{"compound": "YOF", "space_group": "No. 14", "lab value": "YOF (R-3m): band gap = 7.2 eV (powder)", "method": "HSE06", "calculated E_g [eV]": 6.70}
{"compound": "Ca₄TeSe₃", "space_group": "No. 221", "method": "HSE06", "calculated E_g [eV]": 2.79}
{"compound": "W3VCN", "space_group": "Imm2", "system": "-1.5% biaxial strain in the (010) plane", "method": "r²SCAN", "calculated E_g [eV]": 0.00}
{"compound": "Al₂In₃As₅", "space_group": "No. 160", "method": "DD-r2SCANH", "calculated E_g [eV]": 1.14}
{"compound": "ZnSr₂Se₂F₂", "space_group": "No. 115", "system": "in the Sr₂ZnTe₂F₂ lattice", "method": "LDA", "calculated E_g [eV]": 1.60}
{"compound": "SrLiP", "space_group": "No. 129", "method": "GGA-PBEsol", "calculated E_g [eV]": 0.75}
{"compound": "SnSi₂", "space_group": "No. 74", "system": "at 1 GPa", "method": "optB86b-vdW", "calculated E_g [eV]": 0.00}
{"compound": "ScAlN₂", "space_group": "No. 12", "system": "+1.5% equibiaxial strain in (100)", "method": "RS-DDH", "calculated E_g [eV]": 1.93}
{"compound": "NiCoLa₂O₆", "space_group": "No. 148", "method": "r2SCAN+SOC", "calculated E_g [eV]": 0.00}
{"compound": "Pb₃ZnMg₂Se₃Te₃", "space_group": "No. 157", "method": "mTASK", "calculated E_g [eV]": 2.18}
{"compound": "SnPt2S4Se2", "space_group": "P3m1", "method": "DD-PBE0", "calculated E_g [eV]": 0.88}
{"compound": "CuRu₂Sc₃", "space_group": "No. 123", "method": "HSE06", "calculated E_g [eV]": 0.00}
{"compound": "BaCl₄", "space_group": "No. 2", "method": "HLE16", "calculated E_g [eV]": 2.73}
{"compound": "Co₂SbAsS₂", "space_group": "No. 4", "method": "HSE06", "calculated E_g [eV]": 1.48}
{"compound": "GaZnCaSr", "space_group": "No. 216", "method": "HSEsol", "calculated E_g [eV]": 0.00}
{"compound": "Pb₂SeTe", "space_group": "No. 25", "system": "uniaxially strained by +2.4% along [010], zero transverse strain", "lab value": "unstrained PbSe0.5Te0.5 (alloy, Fm-3m): band gap = 0.3 eV (300 K, optical gap)", "method": "MN15-L", "calculated E_g [eV]": 0.64}